Calculated properties

When C6H4BaN2O5 (P-1) is calculated with r2SCAN+rVV10, the C45 is -0.4 GPa, the C46 is 0.2 GPa and the C56 is -0.3 GPa. We ran r2SCAN meta-GGA on CaCo3B2 (P6/mmm) and found that its ρ × λ (worst axis) is 22.2 ×10⁻¹⁶ Ω m². When LaPt (No. 62) is calculated with r2SCAN meta-GGA, the ρ × λ (worst axis) is 25.0 ×10⁻¹⁶ Ω m². We ran r2SCAN+rVV10 on K₃La₂PaSe₆ (No. 12) and found that its magnetic moment per atom is 0.00 μ_B/atom. When Pt₃AlSi₅ (No. 15) is calculated with r2SCAN meta-GGA, the C44 is 66.5 GPa, the C55 is 39.5 GPa, the C66 is 65.1 GPa, the C15 is 21.1 GPa, the C25 is 0.0 GPa and the C35 is -21.4 GPa. We ran r2SCAN meta-GGA on Mg₈Pd₂Au (No. 71) and found that its enthalpy of formation is -0.42 eV/atom. When TaO2 (P21/c) is calculated with r2SCAN meta-GGA, the effective mass of electrons along the crystallographic b axis is 0.42 mₑ, the effective electron mass at 18° to the a direction is 0.44 mₑ and the effective electron mass at 18° to the ab-plane normal is 1.0 mₑ. We ran r2SCAN meta-GGA on NbCrPt₆ (No. 123) and found that its modulus of rigidity is 104 GPa, its elastic modulus is 273 GPa, its Poisson's coefficient ν is 0.32, its density ρ is 17.8 g cm⁻³, its incompressibility K is 248 GPa and its A^U is 0.41. We ran r2SCAN meta-GGA on Ti5CoRh4 (P4/mmm) and found that its C11 is 279 GPa, its C12 is 120 GPa, its C13 is 148 GPa, its C33 is 277 GPa, its C44 is 60.5 GPa and its C66 is 61.6 GPa. When Ag₂CdP₂S₆ (No. 15) is calculated with HSE06 hybrid DFT, the computed minimum direct energy gap is 2.92 eV and the computed band gap with SOC is 2.91 eV. Experiment gives it a band gap of 2.49 eV (298 K, diffuse reflectance). We ran r2SCAN meta-GGA on Sr₃Zn₂In₄ (No. 12) (remark: metallic, and in good metals electrons carry most of the heat) and found that its Pugh ratio (K/G) is 1.45, its longitudinal sound velocity is 3.69 km s⁻¹, its transverse sound velocity is 2.21 km s⁻¹, its average speed of sound is 2.45 km s⁻¹, its T_Debye is 238 K and its glass limit of κ_lat is 0.48 W/(m K). We ran r2SCAN meta-GGA on Mg2Pt3Au3 (Pmmm) and found that its atomic volume is 16.1 Å3/atom. When Rb₄CuGe₂O₇ (No. 2) is calculated with r2SCAN+U, the Rb 4p orbital occupancy per atom is 6.0, the band center ε_4p − E_VBM of occupied Rb states is -9.82 eV, the Cu 3d orbital occupancy per atom is 9.2, the band center ε_3d − E_VBM of occupied Cu states is -3.50 eV, the Ge 4s orbital occupancy per atom is 0.5 and the band center ε_4s − E_VBM of occupied Ge states is -6.85 eV. We ran r2SCAN meta-GGA on Pt3ZnAl2 (P4/mmm) and found that its interband ε2 at 0.5 eV is 38, its interband ε2 at 0.75 eV is 19, its interband ε2 at 1 eV is 15, its interband ε2 at 1.25 eV is 12, its interband ε2 at 1.5 eV is 9.2 and its interband ε2 at 2 eV is 8.5. When CaLaTe2 (P4/mmm) is calculated with r2SCAN+rVV10, the modulus of rigidity is 28.1 GPa, the elastic modulus is 71.3 GPa, the Poisson's coefficient ν is 0.27, the density ρ is 5.47 g cm⁻³, the incompressibility K is 51.5 GPa and the A^U is 2.2. We ran r2SCAN meta-GGA on Li2Ba2RuO6 (C2/m) and found that its enthalpy of formation is -2.11 eV/atom.